First-principles data

- Heusler-type Mn3Si, under uniaxial strain of -1% in the [111] direction: DFT (LDA) mean density of states in a window of roughly ±0.2 eV centred on E_F 1.215 states/eV per atom, Fermi-surface average of v_F 1.733 10⁵ m/s, electron spin polarization in an energy window around E_F 45.44 %, largest atomic spin magnetic moment 1.590 μB, energy relative to the unstrained structure 1.170 meV per atom, uniaxial tensile stress (negative in compression) -3.751 GPa [expt.: unstrained Mn3Si (DO3, Fm-3m): ordered moment 0.19 μB (for Mn, A,C site)]
- Ag6ZnGa (space group P-6m2): PBEsol+SOC (remark: doubtful: the k-mesh, or the interpolation on it, may be too coarse) mean density of states in a window of roughly ±0.2 eV centred on E_F 0.295 states/eV per atom
- CuSe (space group I4/m), at the lattice parameters of AuSe: DFT (LDA) mean density of states in a window of roughly ±0.2 eV centred on E_F 0.493 states/eV per atom
- Pd3Ga (space group P6_3/mmc), at the lattice parameters of Pd3Al: r2SCAN+rVV10 mean density of states in a window of roughly ±0.2 eV centred on E_F 0.784 states/eV per atom
- CoCuAuAgSn4 (space group Cm): hybrid DFT (HSE06) mean density of states in a window of roughly ±0.2 eV centred on E_F 0.269 states/eV per atom, electron spin polarization in an energy window around E_F -4.52 %, largest atomic spin magnetic moment 1.422 μB
- CdAg4As2 (space group R-3m): DFT (r2SCAN) mean density of states in a window of roughly ±0.2 eV centred on E_F 0.141 states/eV per atom
- RuIrNi3Al5 (space group P4mm): SCAN mean density of states in a window of roughly ±0.2 eV centred on E_F 0.425 states/eV per atom
- Lu2RhCuGe4 (space group Amm2), under uniaxial strain of -2% in the [010] direction: DFT (PBEsol) mean density of states in a window of roughly ±0.2 eV centred on E_F 0.295 states/eV per atom, energy relative to the unstrained structure 1.557 meV per atom, uniaxial tensile stress (negative in compression) -1.498 GPa
- SiBiTe3 (space group P21/m): rev-vdW-DF2 (remark: doubtful) mean density of states in a window of roughly ±0.2 eV centred on E_F 0.418 states/eV per atom
- Mo2RuCo (space group P4/mmm): vdW-DF-cx mean density of states in a window of roughly ±0.2 eV centred on E_F 0.903 states/eV per atom, Fermi-surface average of v_F 4.942 10⁵ m/s
- Zr4RuSi4 (space group C2/m): TM mean density of states in a window of roughly ±0.2 eV centred on E_F 0.468 states/eV per atom
- PdPt5 (space group C2/m), at 7.5 GPa: SCAN mean density of states in a window of roughly ±0.2 eV centred on E_F 1.571 states/eV per atom
- TiPd5Si (space group P4/mmm): DFT (PBEsol) mean density of states in a window of roughly ±0.2 eV centred on E_F 0.433 states/eV per atom, Hill shear modulus 82.21 GPa, VRH Young's modulus 216.8 GPa, C11 282.5 GPa, C12 168.1 GPa, C13 146.9 GPa
- Cr8Al (space group C2/m): DFT (PBEsol) (remark: doubtful: it relaxed to a cell whose proportions differ from the given one's by over 8%) mean density of states in a window of roughly ±0.2 eV centred on E_F 0.726 states/eV per atom
- VPd5As (space group P4/mmm): HSE12 (remark: doubtful: the cell isn't fully relaxed) mean density of states in a window of roughly ±0.2 eV centred on E_F 0.235 states/eV per atom, electron spin polarization in an energy window around E_F 39.74 %, largest atomic spin magnetic moment 2.229 μB
- Ti2CoSb (space group P21/m): DFT (LDA) mean density of states in a window of roughly ±0.2 eV centred on E_F 0.851 states/eV per atom
- Ta2Co2Al (space group P4/mbm), (001)-plane biaxial strain: +3%, cell clamped out of plane: DFT (r2SCAN) (remark: doubtful: the k-mesh, or the interpolation on it, may be too coarse) mean density of states in a window of roughly ±0.2 eV centred on E_F 0.663 states/eV per atom
- TaIr3Al2 (space group P4/mmm): HSE12s+SOC mean density of states in a window of roughly ±0.2 eV centred on E_F 0.237 states/eV per atom
- InGa2BSb4 (space group R3m), at 2 gigapascals: HISS mean density of states in a window of roughly ±0.2 eV centred on E_F 0.027 states/eV per atom
- MnZn2 (space group P4/mmm): PBEsol+SOC (remark: not the ground state) mean density of states in a window of roughly ±0.2 eV centred on E_F 0.770 states/eV per atom, largest atomic spin magnetic moment 2.784 μB, largest single-atom μ_orb (magnitude) 0.013 μB
- Mn2AlB2 MAB phase, -1.2% isotropic strain within the (001) plane: DFT (r2SCAN) mean density of states in a window of roughly ±0.2 eV centred on E_F 0.349 states/eV per atom, electron spin polarization in an energy window around E_F 69.33 %, largest atomic spin magnetic moment 0.520 μB, energy relative to the unstrained structure 4.805 meV per atom, average in-plane stress (tensile positive) -7.079 GPa [expt.: unstrained Mn2AlB2 (Cmmm): ordered moment 0.71 μB (for Mn, 1.6 K, neutron powder diffraction)]
- ThSi2-type BaGe2: DFT (LDA) mean density of states in a window of roughly ±0.2 eV centred on E_F 0.341 states/eV per atom
- AsSb2Se4 (space group R-3m), at the lattice parameters of AsSb2Te4: hybrid DFT (HSE06) (remark: doubtful: a control may not isolate what it is meant to, or may not be quite as described) mean density of states in a window of roughly ±0.2 eV centred on E_F 0.320 states/eV per atom
- CrIr2 (space group Cmcm): HISS mean density of states in a window of roughly ±0.2 eV centred on E_F 0.532 states/eV per atom